crystal & symmetry & case & functional & remark & result & lab value \\
\hline
DyIrSi3 & No. 107 & -2% strain applied along the [100] axis & GGA-PBEsol & - & density of states N(E) averaged over approximately EF ± 0.2 eV 1.596 states/eV per atom; spin polarization near the Fermi level -84.70 %; largest local magnetic moment (spin contribution) 4.661 μ_B; ΔE vs. the undeformed cell 3.302 meV per atom; uniaxial normal stress (compression negative) -3.166 GPa & unstrained DyIrSi3 (I4mm): ordered moment 8.7 μB (for Dy, average moment, incommensurate modulated structure, 161Dy Mossbauer) \\
ordered Mg0.25Cd0.5Hg0.25Se & No. 121 & - & HSE & - & calculated minimum direct energy gap 1.554 eV & - \\
WTaMoRu & P4mm & - & r²SCAN & - & E_form -0.12 eV/atom & - \\
Zn3IrSn8 & Pm-3m & - & vdW-DF3-opt1 & - & E_form 0.01 eV/atom & - \\
HfPdAgAl & No. 216 & under 20 GPa & SevenNet-0 (machine-learned potential) & - & lowest zone-center optical phonon frequency (negative if imaginary) 129.0 cm⁻¹ & - \\
FeNi3 & No. 123 & - & r²SCAN & not the ground state & net magnetization 0.16 Bohr magnetons per atom & FeNi3 (Cu3Au type, Pm-3m): saturation moment per atom 1.2 μB (0 K, ordered state) \\
ordered CuGa0.5Al0.5O2 & No. 164 & under 12 GPa & HSEsol & - & calculated band gap Eg 3.12 eV & CuGa0.5Al0.5O2 (alloy, R-3m) at ambient pressure: band gap 2.84 eV (optical absorption) \\
ordered Ba0.25Ca0.75S & No. 65 & shear strain of +4.5% between the [001] and [100] directions & r²SCAN & - & avg. NN distance rNN 2.843 Å; shortest Ba–X distance (X in the first shell) 3.003 Å; distance from Ba to its farthest first-shell neighbor 3.126 Å & - \\
Mo2RhCo & No. 47 & +2.4% strain applied along the [001] axis & GGA-PBEsol & - & lowest zone-center optical phonon frequency (negative if imaginary) 133.5 cm⁻¹ & - \\
Rb2AuH5 & No. 107 & +1.2% (001) biaxial strain & r²SCAN & - & calculated band gap Eg 1.94 eV & - \\
Hf6Nb2VIn3 & No. 65 & - & HSE & doubtful & average volume per atom 20.8 Å^3/atom & - \\
ordered Zr0.5Ti1.5ZnN & No. 6 & - & r²SCAN & - & average bond length from Ti to its 3 closest atoms 2.088 Å; average bond length from Zr to its 3 closest atoms 2.245 Å & - \\